Within perturbation theory (r2SCAN), ScSbTe3 [Pnma] is found to have an electronic permittivity, as AMSET was given it of 12.8.
Within r2SCAN+rVV10, Ca3YCoHf6Ti5O28 [P1] is found to have a volume of 11.5 Å³ per atom.
Within r²SCAN, AlVO4 [Cmm2] is found to have a volume of 9.4 Å³ per atom.
ordered Hg0.2Zn0.8SiAs2 [I-4] was studied in r2SCANh, of the electrons alone, at long wavelengths, where its refractive index equals 3.288 and its birefringence equals 0.016.
Within r2SCAN, from the optical spectrum, Sr4TiMo3O12 [P4/mmm] (wavelength: 633, thickness: 10) is found to have a plasma energy of the free electrons of 2.07 eV.
Within HSE, Li2C2 [Immm] is found to have a calculated least direct gap of 4.68 eV.
Within r²SCAN, CaMg2P2 [P63/mmc] is found to have a lattice thermal conductivity along a at 300 K by the Boltzmann equation in r2SCAN of 6.38 W/(m K), a lattice thermal conductivity along b at 300 K by the Boltzmann equation in r2SCAN of 6.38 W/(m K), a lattice thermal conductivity along c at 300 K by the Boltzmann equation in r2SCAN of 5.14 W/(m K), a free path beyond which half of the heat is carried at 300 K by the Boltzmann equation in r2SCAN of 16.9 nm, a mean lattice thermal conductivity with one isotope of each element at 300 K by the Boltzmann equation in r2SCAN of 6.10 W/(m K) and a share of the heat-carrying phonons' scattering that is by four-phonon collisions at 300 K by the Boltzmann equation in r2SCAN of 6.0 %.
Co2NiPt [Cmcm] was studied in r²SCAN, where its volume equals 12.0 Å³ per atom.
The (10-17) face of PbBiAsS [R3m] was studied in r2SCAN+rVV10, where its surface energy equals 0.51 J/m².
Zn3GaAl5 [P3m1] was studied in anisotropic Eliashberg theory in r2SCAN, where its superconducting temperature by anisotropic Eliashberg theory in r2SCAN equals 0.9 K.
The (001) surface of Ta2W3Si10 [C2/m] was studied in r²SCAN, where its surface energy equals 2.28 J/m².
BiMoN3 [C2/c] (no spin) was studied in r²SCAN, where its density equals 6.72 g/cm³ and its cohesive energy equals 4.40 eV/atom.
NaLaSn3Te5 [R3m] (temperature: 600, bands: hse06, carriers: electrons, doping: 19) was studied in r2SCAN's bands fitted to HSE06's (with spin-orbit coupling), where its band gap of the bands used, in HSE06 with spin-orbit coupling equals 0.43 eV.
Within GGA-PBEsol, the (101) face of Ta3Os [P4/mmm] is found to have a work function of 3.99 eV.
Within HSE, HgZn2SbI3 [Pmm2] (carriers: both) is found to have a least vertical distance from the electrons' band to the next, near its edge, in HSE06 of 1.07 eV, a least vertical distance from the electrons' band to the next, near its edge, in HSE06, up to 5 eV of 1.07 eV, a hole mass in HSE06, in the lightest direction of 0.15 mₑ, a density-of-states mass of the holes in HSE06 of 1.44 mₑ, an assured density-of-states mass of the holes in HSE06 of 1.44 mₑ and a complexity factor of the holes in HSE06 of 6.8.
Within r²SCAN, KNiF5 [P21/c] is found to have a volume of 13.2 Å³ per atom.
Within r²SCAN, Be2SiO4 [I-42d] is found to have a volume of 8.1 Å³ per atom. As measured, Be2SiO4 (R-3) has a volume of 8.85 Å³/atom (diffraction).
Within r²SCAN, Ce2O2Se [Pnnm] is found to have a largest atomic moment of 0.91 μB, a magnetisation of 0.23 T and a lead of parallel spins over the best other order of 3 meV per magnetic atom.
Bi2ZrTiO7 [P41] was studied in r2SCANh, where its net magnetic moment equals 0.00 μB per atom.
reidite (ZrSiO4) [I41/a] was studied in HSE, where its calculated least direct gap equals 6.08 eV and its calculated band gap with spin-orbit coupling equals 5.97 eV. As measured, ZrSiO4 (amorphous) has a band gap of 6.0 eV.
Within r²SCAN, the (11-2) face of BeAl2Ta2O9 [Cc] is found to have a surface energy of 1.29 J/m².
Zr8C2N3 [C2/m] was studied in r²SCAN, where its resistivity at 300 K equals 65.0 μΩ cm.
Within HSE, Cu2S [Pbcn] is found to have a calculated band gap of 0.99 eV. In experiments on Cu2S (phase not stated), the band gap is 1.2 eV.
Within Meep, on r2SCAN+D4, Ta2C [R-3m] is found to have a wire-grid extinction ratio at 248 nm of 38.7 dB and a wire-grid transmittance at 248 nm of 42 %.
Within r²SCAN, Zn9Ga4Te11 [Pm] is found to have a formation energy of -0.48 eV per atom.
Within HSE, Tl2CdSiTe4 [I-42m] is found to have a calculated band gap of 1.06 eV.
Within r²SCAN, AgNi4O5 [C2/m] is found to have a magnetisation of 0.00 T, a size of the spin polarisation at Fermi level of 0.00 % and a lead of parallel spins over the best other order of -72 meV per magnetic atom.
ZnAl3ON3 [P3m1] (temperature: 300, grain: 20) was studied in Boltzmann equation in PET-MAD, on a structure that the potential relaxed and DFT didn't, where its share of the lattice thermal conductivity that is tunnelling between modes at 300 K by the Boltzmann equation in a learned potential equals 0.00 %, its share of the heat-carrying phonons' scattering that is by four-phonon collisions at 300 K by the Boltzmann equation in a learned potential equals 4.0 %, its free path beyond which half of the heat is carried at 300 K by the Boltzmann equation in a learned potential equals 111.0 nm, its lattice thermal conductivity along a at 300 K by the Boltzmann equation in a learned potential equals 81.27 W/(m K), its lattice thermal conductivity along b at 300 K by the Boltzmann equation in a learned potential equals 81.27 W/(m K) and its lattice thermal conductivity along c at 300 K by the Boltzmann equation in a learned potential equals 32.14 W/(m K).
NaGeVO5 [P21/c] was studied in r2SCAN+rVV10, where its volume equals 11.7 Å³ per atom.
RbBiSb [C2/m] was studied in r²SCAN, where its formation energy equals -0.35 eV per atom.
Within r²SCAN, Sc6In4S13 [C2/m] is found to have a net magnetic moment of 0.00 μB per atom.
Within r²SCAN, the (210) face of Li2PdSn [F-43m] is found to have a surface energy of 0.98 J/m².